## chromium(III) vanadate (#113), ε_biax = +2.4% in the (100) plane, all other strains zero
PBEsol+U results
magnetic moment: 0.50 μ_B/atom

## L12 PdFe3 (#221)
revPBE results
magnetic moment: 2.12 μ_B/atom

## Co2LaBaO6 (#123), AFM, alternating (001) planes
DFT-PBEsol results
remark: doubtful
magnetic moment: 0.00 μ_B/atom
measured: Ba0.5La0.5CoO3 (P4/mmm): saturation moment per atom = 0.3 μB (5 K, SQUID magnetometry)

## FeCu (#187), ε_biax = -3% in the (10-10) plane, all other strains zero
DFT-PBE results
magnetic moment: 1.18 μ_B/atom
measured: unstrained FeCu (alloy, Fm-3m): saturation moment per atom = 1.162 μB (0 K, saturation magnetization)

## Mn5MoO8 (C2)
PBE+U results
magnetic moment: 0.36 μ_B/atom

## L21 AlFeCo2, in the unit cell of Co2FeSi
WC results
magnetic moment: 1.23 μ_B/atom
measured: unstrained AlFeCo2 (Fm-3m): saturation moment per atom = 1.32 μB (low temperature compared to Tc, SQUID magnetometry)

## KSrVO4 (P212121)
PBE+U results
magnetic moment: 0.00 μ_B/atom

## cobalt monogermanide (#221)
DFT-PBEsol results
magnetic moment: 0.34 μ_B/atom

## CoMgO2 (#47)
AM05 results
magnetic moment: 0.00 μ_B/atom

## BeCo (Pm-3m)
DFT-PBE results
magnetic moment: 0.17 μ_B/atom

## Ni6CoMn (#123), (001) plane strained biaxially by -1.6%
DFT (LDA) results
magnetic moment: 1.04 μ_B/atom

## Co5Ni2SiGe3 (P-6m2), at 9 GPa
DFT-PBEsol results
magnetic moment: 0.16 μ_B/atom